DFT (r2SCAN) gives the (10-1) surface of MnFeSi2 in P21 a WF of 4.98 eV.
Boltzmann equation in the hybrid HSE06 gives CuOsF6 in P-1 (temperature: 300) (remark: without scattering by spins) a κl,avg (HSE06, T = 300 K) of 3.9 W/mK, a min. principal κL (300 K, BTE, HSE06) of 1.46 W/mK and a HSE06 Boltzmann-transport lattice thermal conductivity anisotropy (highest/lowest direction) at room temperature of 4.04.
r2SCAN+rVV10 predicts that NO2F in Cmcm, no. 63 has a ΔEf of -0.53 eV per atom.
DFT (r2SCAN) predicts that MgNa3P in P4/nmm, no. 129 has a mean atomic volume of 27.9 Å3/atom.
HSE06 with independent particles gives Li2CoFeO4 in R-3m (wavelength: 193) an α at 193 nm based on the HSE06 electronic structure of 63.77 per μm, an ion-clamped IPA dielectric constant computed on HSE06 bands of 4.45 and a HSE06 Abbe number of 18.8.
Boltzmann equation in r2SCAN+U gives ilmenite-type MnNiO3 (temperature: 300) (remark: without scattering by spins) a r2SCAN+U direction-averaged lattice thermal conductivity κL at room temperature of 24.9 W/mK, a lattice thermal conductivity along the least conductive direction at room temperature (BTE, r2SCAN+U) of 23.06 W/mK and a ratio of maximum to minimum directional lattice thermal conductivity at room temperature from the Boltzmann transport equation with r2SCAN+U of 1.12.
DFT (r2SCAN) predicts that a (011) slab of NbBi3O7 in C222_1, no. 20 has a γ_surf of 0.58 J m⁻².
DFT (r2SCAN) gives Mo2CaO4 in P-1, no. 2 (temperature: 300) a κL along c at room temperature (r2SCAN-BTE) of 14.83 W/mK.
In experiments on Nb3Sn (Pm-3n), the volume is 18.33 Å³/atom (diffraction). DFT (r2SCAN) predicts that A15 Nb3Sn in Pm-3n has a mean atomic volume of 18.6 Å3/atom.
Meep, on r2SCAN with the gap of HSE06 gives SnAuPt2Sc3Sb2 in P3m1, no. 156 a WGP ER (λ = 365 nm) of 35.8 dB and a transmission of the wire grid at 365 nm of 64 %.
hybrid DFT (HSE06) predicts that InAuZr in F-43m, no. 216 has a calculated minimum direct band gap of 0.88 eV.
r2SCAN+rVV10 gives TiAgNaSe3 in P-31m, no. 162 a G of 15 GPa and a Young's modulus of 41 GPa.
r2SCAN+U gives VNiAgO4 in Pnma, no. 62 a magnetization M of 0.00 μ_B/atom.
r2SCAN+rVV10 predicts that ordered In0.5Ga0.5S in Pmn2_1, no. 31 (temperature: 300) has a κL along c at room temperature (r2SCAN-BTE) of 7.88 W/mK.
DFT (r2SCAN) gives Sc2PSe in P4/mmm, no. 123 a ΔEf of -1.80 eV per atom.
r2SCAN+rVV10 predicts that NOBF4 in P2_12_12_1, no. 19 has a ΔEf of -2.08 eV per atom.